{"formula": "LaMo2Ge2C", "sg": "P4/mmm, no. 123", "xc": "PET-OMAD-S (machine-learned potential)", "formation energy [eV/atom]": -0.44}
{"formula": "Si2TiS3Se3", "sg": "P3m1", "xc": "MACE-MPA-0 (machine-learned potential)", "remark": "doubtful: it includes the strain energy of another functional's geometry", "formation energy [eV/atom]": -0.64}
{"formula": "ScPd4ZnGa2", "sg": "P4/mmm, no. 123", "xc": "DFT (LDA)", "remark": "doubtful: it includes the strain energy of another functional's geometry", "formation energy [eV/atom]": -0.73}
{"formula": "Ti2TaW3", "sg": "Cmmm", "xc": "RPA@r2SCAN", "formation energy [eV/atom]": 0.09}
{"formula": "Cs2GaCl5", "sg": "I4mm", "xc": "DFT (PBEsol)", "formation energy [eV/atom]": -1.67}
{"formula": "Hf2SnSb3", "sg": "P-4m2, no. 115", "xc": "mBEEF", "formation energy [eV/atom]": -0.40}
{"formula": "TiZnAl2", "sg": "I4/mmm", "experiment": "TiZnAl2 (alloy, Pm-3m): formation enthalpy -140 kJ/mol (300 K, direct drop calorimetry)", "xc": "BEEF-vdW", "formation energy [eV/atom]": -0.24}
{"formula": "ScBi3Se2Te4", "sg": "Pm", "xc": "HSE06+D3(BJ)", "formation energy [eV/atom]": -0.65}
{"formula": "Te3SeO8", "sg": "C2, no. 5", "xc": "r2SCAN+D3(BJ)-ATM", "remark": "doubtful: it includes the strain energy of another functional's geometry", "formation energy [eV/atom]": -0.98}
{"formula": "CaPb2Te3", "sg": "Immm", "xc": "PET-OMat-S (machine-learned potential)", "formation energy [eV/atom]": -0.82}
{"formula": "Cs2HgGeSe4", "sg": "I-42m, no. 121", "xc": "DFT (r2SCAN)", "formation energy [eV/atom]": -0.84}
{"formula": "Rh3CuAl4", "sg": "P4/mmm", "xc": "optPBE-vdW", "formation energy [eV/atom]": -0.85}
{"formula": "Al3Ga2Sb2As3", "sg": "Cm", "xc": "DFT (PBEsol)", "formation energy [eV/atom]": -0.27}
{"formula": "HgIn4As4Se", "sg": "R3m, no. 160", "xc": "hybrid DFT (HSE06)", "formation energy [eV/atom]": -0.36}
{"formula": "Tl2SrPbBr6", "sg": "R3, no. 146", "xc": "DFT (PBEsol)", "formation energy [eV/atom]": -1.33}
{"formula": "TaMo7", "sg": "Cmmm, no. 65", "xc": "hybrid DFT (HSE06)", "formation energy [eV/atom]": -0.07}